Q: What does mBEEF give for NbCoNiAl in F-43m?
A: The electronic DOS in a window of about ±0.2 eV centered on the Fermi energy is 0.640 states/eV per atom, the average Fermi velocity is 3.091 10⁵ m/s, the spin polarization P close to the Fermi level is -48.66 % and the largest atomic spin magnetic moment is 1.469 μ_B.

Q: What does PBEsol give for BaSr2Cu6Ga3 in C2/m (remark: doubtful)?
A: The electronic DOS in a window of about ±0.4 eV centered on the Fermi energy is 0.539 states/eV per atom.

In the lab, unstrained PbO2 (P42/mnm) shows a highest zone-centre phonon of 653 cm⁻¹ (Raman).
Task: estimate the PET-OMat-S (machine-learned potential) result for PbO2 in C2/m (+3% uniaxial strain along [010], other dimensions held) (remark: without LO-TO splitting).
Answer: highest Γ-point phonon frequency 545 cm^-1

Task: estimate the PBEsol result for trigonal SnSi5C6 in P3m1.
Answer: formation enthalpy -0.01 eV atom⁻¹

Task: estimate the LDA result for orthorhombic TiNa2Cs2Te4 in C222 (remark: doubtful).
Answer: mean high-frequency relative permittivity 4.512 and long-wavelength index of refraction (isotropic average) 2.124

Q: What does PBEsol give for GaAlS2 in Pnma?
A: The εs is 18.7.

Q: What does HSE06 give for CaPbSSe in R3m?
A: The electron effective mass m* is 0.25 m₀.

Task: estimate the PBEsol result for orthorhombic Ni2Ca3O5 in Immm.
Answer: net magnetization 0.06 Bohr magnetons per atom